Computed values

Calculations on PbCd2SeTe2 (No. 44) with PBEsol yield a V/N of 36 Å³ per atom.
With r2SCAN, we obtain for tungsten mononitride (WN) (No. 194) ((0001)-plane biaxial strain: -1.5%) a V/N of 10 Å³ per atom. Experiment gives unstrained WN (P-6m2) a volume of 10.23 Å³/atom (diffraction).
With r²SCAN+D3(BJ), we obtain for Mg2SSe (No. 115) a V/N of 24 Å³ per atom.
With SevenNet-0 (machine-learned potential), we obtain for As3N5 (No. 44) ((100)-plane biaxial strain: -2.4%) a V/N of 11 Å³ per atom.
Calculations on Cu3Au-type PtCu3 (at 7.5 gigapascals) with revPBE yield a V/N of 13 Å³ per atom.
Calculations on W2NbCN2 (Cm) (Cm order with 56% unlike pairs) with PET-OMat-S (machine-learned potential) yield a V/N of 11 Å³ per atom.
With optB88-vdW, we obtain for TiWTe8 (No. 89) a V/N of 31 Å³ per atom.
With r2SCAN, we obtain for Cu4Ag2GaSn (No. 38) a V/N of 15 Å³ per atom.
With revPBE, we obtain for hexagonal diamond tin (No. 194) a V/N of 38 Å³ per atom. Measurements on Sn (I41/amd) find a volume of 27.05 Å³/atom (diffraction).
With PET-OMat-S (machine-learned potential), we obtain for ZrTi2CrC4 (C2/m) (-0.5% biaxial strain in the (001) plane) a V/N of 10 Å³ per atom.
With LDA, we obtain for rutile titanium dioxide (No. 136) ((001)-plane biaxial strain: +1%) a V/N of 10 Å³ per atom. In experiments on unstrained TiO2 (P42/mnm), the volume is 10.41 Å³/atom (diffraction).
With PET-OMat-S (machine-learned potential), we obtain for AgCu2Sn (No. 59) a V/N of 16 Å³ per atom.
Calculations on Pd3Cu3Sb2 (No. 25) with PBE yield a V/N of 16 Å³ per atom.
With GFN1-xTB (tight binding), we obtain for SnGe (No. 156) a V/N of 29 Å³ per atom.
With MACE-MPA-0 (machine-learned potential), we obtain for TiNbN2 (No. 141) a V/N of 10 Å³ per atom.
Calculations on NbMoSe4 (No. 187) with optB88-vdW yield a V/N of 22 Å³ per atom.